As measured, unstrained WP2 (C2/m) has a volume of 14.60 Å³/atom (diffraction).
Task: estimate the PET-OMat-S (machine-learned potential) result for α-WP2 (biaxially strained by -2% in the (100) plane).
Answer: volume per atom 14.5 A^3/atom

As measured, LiTaO3 (R3c) has a volume of 10.56 Å³/atom (diffraction).
Task: estimate the DFT (LDA) result for LiTaO3 [P4/mbm].
Answer: volume per atom 11.0 A^3/atom

Q: What does PET-OMat-S (machine-learned potential) give for cubic TaRu3 [Pm-3m, cubic]?
A: The volume per atom is 14.8 A^3/atom.

Q: What does DFT-r2SCAN give for tetragonal Ca4CI4 [I4/mmm, tetragonal]?
A: The volume per atom is 29.8 A^3/atom.

Experiment gives CoFe (Pm-3m) a volume of 11.66 Å³/atom (diffraction).
Q: What does DFT-PBE give for B2 CoFe [Pm-3m, cubic]?
A: The volume per atom is 11.6 A^3/atom.

Task: estimate the DFT-PBEsol result for cubic EuAu2Sn [Fm-3m, cubic] (biaxially strained by +2.4% in the (110) plane).
Answer: volume per atom 22.1 A^3/atom

Q: What does DFT-PBEsol give for monoclinic ScIn3N4 [Cm, monoclinic]?
A: The volume per atom is 15.2 A^3/atom.

When CuAlO2 (R-3m) is measured, the volume is 10.04 Å³/atom (diffraction).
Task: estimate the DFT-PBE result for delafossite CuAlO2 [R-3m, rhombohedral].
Answer: volume per atom 10.3 A^3/atom

Task: estimate the DFT-PBEsol result for trigonal AlInGa2O6 [P-3m1, trigonal] (biaxially strained by +1% in the (0001) plane).
Answer: volume per atom 10.8 A^3/atom

Q: What does EAM (force field) give for Co2Cu3 [R-3m]?
A: The volume per atom is 11.5 A^3/atom.

Experiment gives MnSi (P213) a volume of 11.82 Å³/atom (diffraction).
Task: estimate the DFT-PBE result for cubic MnSi [F-43m, cubic].
Answer: volume per atom 19.9 A^3/atom

Q: What does DFT-PBEsol give for orthorhombic Zr3SiO8 [Amm2, orthorhombic]?
A: The volume per atom is 10.7 A^3/atom.